Computed values

Compound; Space group; System; Theory; Remark; Result; lab value
ZrHfSiGeTe8; -; nanosheet, uniaxial strain of +2% parallel to the shortest primitive vector, no Poisson relaxation; PBE; -; "hole effective mass (harmonic mean over directions) 0.384 m_0; E_strain 2.887 meV per atom; uniaxial stress (tension positive) 1.230 N/m"; -
Pd5Ti; F-43m; lattice parameters set to ZrPd5 values; PBE; -; density of electronic states g(E) within roughly 0.2 eV on either side of the Fermi level 0.819 states/eV per atom; -
aluminum nitride; -; -; B3LYP; -; calculated lowest direct bandgap 5.981 eV; band gap 6.2 eV (2H, direct)
Nb2BiKO6; P4/mmm; external pressure of 5 GPa; RPBE; -; calculated VBM–CBM gap 0.00 eV; -
Co6IrMn4Si6; Im-3m; -; PBE; -; lattice constant a 7.457 Å; -
titanium dioxide-II; Pbcn; under biaxial strain of -3% in the (010) plane; vdW-DF-cx; doubtful; me* 1.57 m_0; unstrained TiO2 (anatase, I41/amd): electron mass 1 m_e (approximate)
copper aluminum oxide; P3m1; -; SevenNet-0 (machine-learned potential); -; K0 117 GPa; CuAlO2 (R-3m): bulk modulus 200 GPa (high-pressure X-ray diffraction)
TiSi6C7; R3m; +1.5% [0001] uniaxial strain; PBEsol; -; V/N 10.8 Å3/atom; -